Calculated properties

DFT-r2SCAN gives L10 MnPd [P4/mmm] a formation energy per atom of -0.55 eV/atom.
DFT-r2SCAN gives the (010) surface of MnN [Cm] a r2SCAN-calculated energy of nondissociative adsorption of H2O of -0.48 eV.
an estimate of Ce³⁺'s light (r²SCAN+U ΔSCF and a learned potential's force constants, scaled to measurement) gives Ba4Sr5B6N12 [P-43m] a predicted energy of the 5d–4f luminescence of Ce³⁺ of 2.28 eV.
DFT-r2SCAN predicts that neutral Va_S in RbY2AsS2 [P-3m1, No. 164] (under sulfur-rich conditions) has an energy of formation of 4.77 eV.
DFT-r2SCAN predicts that Fe4Co5 [I4/mmm, No. 139] has a maximum local magnetic moment of 2.96 Bohr magnetons, a volume magnetization μ0M of 2.36 T, an absolute value of the spin polarization at EF of 58 % and a FM stabilisation energy against the most favourable competing order of 225 meV per magnetic atom.
a learned potential, on a structure that the potential relaxed and DFT didn't gives TlCu2NbO5 [P4mm, No. 99] an equilibrium volume V0 from ML force field relaxation only (no DFT relaxation) of 14.70 Å^3/atom, an E_f (MLIP energy and geometry, not DFT-relaxed) of -1.427 eV/atom and a ML-potential decomposition energy (negative if stable, structure relaxed by the potential and not by DFT) of 176 meV per atom.
DFT-HSE06 gives Be3SeS2 [Cmc21] a calculated direct gap Eg^dir of 4.40 eV, a theoretical density of 3.10 g/cm^3 and an energy above the convex hull of competing phases of 15 meV per atom.
DFT-r2SCAN gives Sr2Pd2Sb [Immm] a G-modulus of 27 GPa and a Young modulus of 72 GPa.
vdW-DF3-opt2 gives vulcanite CuTe a mean atomic volume of 22.5 Å^3/atom. When it is measured, the volume is 22.45 Å³/atom (diffraction).
r²SCAN+rVV10 gives La3Os4Ir2 [P-3m1, No. 164] a theoretical density of 15.18 g/cm^3, an energy above the convex hull of competing phases of 123 meV per atom, an E_coh per atom of 7.19 eV/atom and a DOS at EF of 0.80 per eV per atom.
r²SCAN+rVV10 gives NiPdBe [P4/nmm, No. 129] a theoretical density of 8.96 g/cm^3, an energy above the convex hull of competing phases of 67 meV per atom, an E_coh per atom of 4.75 eV/atom and a DOS at EF of 0.49 per eV per atom.
r²SCAN+rVV10 predicts that Na8HgTe4 [P4/mmm, No. 123] has a net magnetic moment μ of 0.00 μB per atom.
a hydrogen-like model (on r²SCAN+rVV10's band mass) predicts that Va_As in CdAs2 [I4122, No. 98] (remark: a hydrogen-like estimate) has a depth of the deepest As vacancy level from the nearest band edge (DD-RSH-CAM) of 0.01 eV and a depth of the defect donor level below the conduction band edge (DD-RSH-CAM functional) of 0.01 eV.
r²SCAN+rVV10 gives K3BaSrBi3S8 [R-3m, No. 166] a net magnetic moment μ of 0.00 μB per atom.
r²SCAN+U predicts that CaNiMnO4 [Pmc21] has a theoretical density of 5.11 g/cm^3 and an energy above the convex hull of competing phases of 22 meV per atom.
r²SCAN+rVV10 predicts that BaTi3SbAs3 [Fmmm] has a formation energy per atom of -1.03 eV/atom.